DFT results

Crystal; Symmetry; Case; Functional; Result; experiment
monoclinic CoFe3PdNi; #6; -; AM05; net spin moment 1.7 μB per atom; -
orthorhombic Zr2SiGe3; #38; -; HSE06 hybrid DFT; calculated energy band gap 0.0 eV; -
hexagonal ZrMnGeC; #187; -; PET-OMat-S (machine-learned potential); E_form -0.4 eV per atom; -
tetragonal InCrFCl2; #123; -; PBEsol+DMFT; calculated energy band gap 1.7 eV; -
monoclinic TaMoCr2C2; #6; -; r2SCAN meta-GGA; density of electronic states g(E) within roughly 0.4 eV on either side of the Fermi level 0.725 states/eV per atom; -
tetragonal CuIn2AsS2; #119; -; N12; E_form -0.3 eV per atom; -
Ba2Ag2BiSb; P-3m1; 2 + 2 superlattice; PET-MAD-S 1.6 (machine-learned potential); "G_H 26.30 GPa; E_VRH 63.99 GPa; ν_H 0.217; polycrystalline P-wave velocity 3.225 km/s; shear sound speed (polycrystalline) 1.940 km/s; Debye temperature from elastic constants 200.1 K"; -
orthorhombic In3Ga3P4As2; #21; 2 + 2 superlattice; HSE06 hybrid DFT; calculated energy band gap 1.4 eV; -
monoclinic KAlSb; #12; -; HSE06 hybrid DFT; calculated energy band gap 0.9 eV; -
tetragonal AgCuCdSnSe2S2; #81; 2 + 2 superlattice; MACE-MPA-0 (machine-learned potential); E_form -0.4 eV per atom; -
post-perovskite magnesium metagermanate; #63; -; evGW0@r²SCAN; calculated energy band gap 5.5 eV; MgGeO3 (Pbca): optical gap = 5.68 eV (polycrystal, 295 K, diffuse reflectance)
orthorhombic CoNiPt2; #47; 1 + 1 superlattice; DFT (PBEsol); bulk elastic modulus 253 GPa; -